Calculated properties

Calculations on MgCu2-type Ni2Sc with rev-vdW-DF2 yield a magnetization M of 0.00 μB/atom. With BEEF-vdW, we obtain for orthorhombic InGdBa2Se5 in Cmc21 (remark: in its own antiferromagnetic order) a magnetization M of 0.00 μB/atom. With DFT (PBE), we obtain for tetragonal Mn2Sb in P4/nmm a magnetization M of 0.45 μB/atom. In experiments on it, the saturation moment per atom is 0.553 μB (polycrystal, SQUID magnetometry). With r²SCAN+D4, we obtain for orthorhombic KFeO2 (potassium ferrite) in Pbca (remark: in its own antiferromagnetic order) a magnetization M of 0.00 μB/atom. Calculations on cubic SnTiNi2 in Fm-3m with HSE06+D3 yield a magnetization M of 0.00 μB/atom. With MS2, we obtain for spinel zinc thiochromite in Fd-3m (remark: in its own antiferromagnetic order) a magnetization M of 0.00 μB/atom. As measured, ZnCr2S4 (Fd-3m) has a saturation moment per atom of 0.8571 μB (single crystal, in a saturating field, 1.5 K, pulsed-field magnetisation). Calculations on Na2Ti2Sb2O in I4/mmm with RPBE (remark: in its own antiferromagnetic order) yield a magnetization M of 0.00 μB/atom. With r²SCAN+D4, we obtain for hexagonal Pb3Y5 in P63/mcm a magnetization M of 0.04 μB/atom. Calculations on rhombohedral trinickel disulfide with AM05 yield a magnetization M of 0.00 μB/atom. Calculations on trigonal Zn2EuP2 in P-3m1 with B3LYP yield a magnetization M of 1.40 μB/atom. As measured, Zn2EuP2 (P-3m1) has a saturation moment per atom of 1.4 μB (trigonal anti-La2O3 (CaAl2Si2) type, single crystal, in a saturating field, magnetisation versus field). With revTPSS, we obtain for tetragonal V5Ge3 in I4/mcm a magnetization M of 0.00 μB/atom. Calculations on cubic Mo4GaS8 in F-43m with LAK yield a magnetization M of 0.08 μB/atom. With hybrid DFT (HSE06), we obtain for Pb2(VO)3(SeO3)5 in Pnma (remark: in its own antiferromagnetic order) a magnetization M of 0.00 μB/atom. With r²SCAN0, we obtain for BiCu3O8Se2Cl francisite a magnetization M of 0.20 μB/atom. With revPBE, we obtain for CoF2 in P42/mnm (remark: in its own antiferromagnetic order) a magnetization M of 0.00 μB/atom. Calculations on Nb3Au in Pm-3n with hybrid DFT (HSE06) yield a magnetization M of 0.36 μB/atom. With revPBE, we obtain for frohbergite (iron ditelluride) a magnetization M of 0.00 μB/atom. Calculations on beta-iron disilicide with BLYP yield a magnetization M of 0.00 μB/atom. Calculations on orthorhombic AgCs2F4 in Cmce with optB88-vdW (remark: in its own antiferromagnetic order) yield a magnetization M of 0.00 μB/atom. Experiment gives it a saturation moment per atom of 0.1286 μB (saturation magnetization). With HSEsol, we obtain for hexagonal LuMnO3 (lutetium manganite) in P63cm a magnetization M of 0.27 μB/atom. Calculations on copper aluminate spinel with revTPSS yield a magnetization M of 0.14 μB/atom. Calculations on cubic CuF (cuprous fluoride) in F-43m with DFT (r2SCAN) yield a magnetization M of 0.00 μB/atom. Calculations on α-lanthanum with rVV10 yield a magnetization M of 0.00 μB/atom. Calculations on cubic iron(II) disulfide with vdW-DF-cx yield a magnetization M of 0.00 μB/atom.